Simulation summary

crystal & space group & case & measured & method & remark & result \\
\hline
Sc$_{2}$Pd$_{2}$Ag & P4/mbm & (100) slab, 3.7 Å thick & - & DFT (PBEsol) & doubtful & density of states within about 0.2 eV of the Fermi energy 0.832 states/eV per atom \\
ordered Hf$_{0.5}$Zr$_{0.5}$STe & - & nanosheet & - & DFT (PBEsol) & - & E$_{vac}$ − E$_{F}$ 5.00 eV \\
Cu3Au-type PtNi$_{3}$ & - & W$_\text{Pt}$ defect, 1 out of 8 & - & DFT (r2SCAN) & - & ΔE$_{sub}$ 0.98 eV \\
Ti$_{2}$Ni$_{3}$Si$_{4}$ & P-3m1 & - & - & DFT (r2SCAN) & - & density of states within about 0.2 eV of the Fermi energy 0.399 states/eV per atom \\
SrB$_{2}$PtO$_{6}$ & R-3 & Al$_\text{B}$ defect, 1 out of 8 & - & DD-RSH-CAM & - & computed maximum bandgap in the neighbourhood of the Fermi energy 5.288 eV; computed occupied-unoccupied gap 5.288 eV \\
MgRh$_{2}$Zn$_{2}$ & - & thin (100)-oriented layer, about 14 Å thick, orientation given in the ordered crystal's axes, with aluminum in place of the outermost zinc & - & DFT (r2SCAN) & - & E$_{vac}$ − E$_{F}$ 4.28 eV \\
PrAsO4 & I41/a & - & - & DFT (PBEsol) & - & volume 12.5 Å3/atom \\
SnSSe & P3m1 & P$_\text{Se}$ defect (site 4 of 4), with 8.33% phosphorus & SnSSe (alloy, P-3m1): band gap 1.59 eV (nanostructure, diffuse reflectance) & Hartree-Fock & doubtful & computed maximum bandgap in the neighbourhood of the Fermi energy 2.203 eV \\
RuRh7Pt4 & P-3m1 & Au substituting for Rh (site 4 of 4), 14.3% Au & - & hybrid DFT (HSE06) & - & density of states within about 0.4 eV of the Fermi energy 0.951 states/eV per atom \\
LaRh$_{6}$Ge$_{3}$As & P-6m2 & Bi$_\text{Ge}$ defect, 1 out of 9 & - & SCAN+rVV10 & - & density of states within about 0.4 eV of the Fermi energy 0.396 states/eV per atom \\
ordered Mg$_{0.5}$Zn$_{0.25}$Cd$_{0.25}$Te$_{0.125}$S$_{0.125}$Se$_{0.75}$ & Cm & - & - & WC & doubtful: it includes the strain energy of another functional's geometry & formation energy -0.87 eV/atom \\
HfZr$_{2}$C$_{3}$ & P-3m1 & (10-10) slab, 14.2 Å thick & - & WC & - & computed band-gap energy 0.00 eV \\